First-principles data

compound	space group	lab value	functional	K0 [GPa]
HgCdZn2Te4	I-4	-	r2SCAN+rVV10	47
monoclinic AlMgRbP₂	P2/c, no. 13	-	r2SCAN	44
tetragonal TcIn₃₁O₃₂	P4mm, no. 99	-	r2SCAN	94
tetragonal Bi₂Co₄FeMn₃	I4/mmm, no. 139	-	r2SCAN	92
monoclinic Ti₅N₆	C2/m, no. 12	-	r2SCAN	254
triclinic Ti₄Tl₂O₉	P-1, no. 2	-	r2SCAN+rVV10	72
tetragonal Cd₃SiAs₂S₂	P-4m2, no. 115	-	r2SCAN	62
CoNi3Pt2	P2/m	-	r2SCAN	206
Cs2UO4	I4/mmm	-	r2SCAN+rVV10	56
tetragonal Ca₁₄NaB₅N₁₅	P4/m, no. 83	-	r2SCAN	86
rhombohedral Ir₂RuTi₂Ge₂	R3m, no. 160	-	r2SCAN	217
NaTa12Nb4W5TeSe	P4mm	-	r2SCAN	151
cubic CmGa₁₅As₁₆	I-43m, no. 217	-	r2SCAN	68
pyrochlore Ti₂Y₂O₇	-	bulk modulus 170.7 GPa (single crystal, resonant ultrasound spectroscopy)	r2SCAN	204
monoclinic HfScLi₂N₃	P2₁/m, no. 11	-	r2SCAN	158
BaPd5	Pnma	-	r2SCAN	84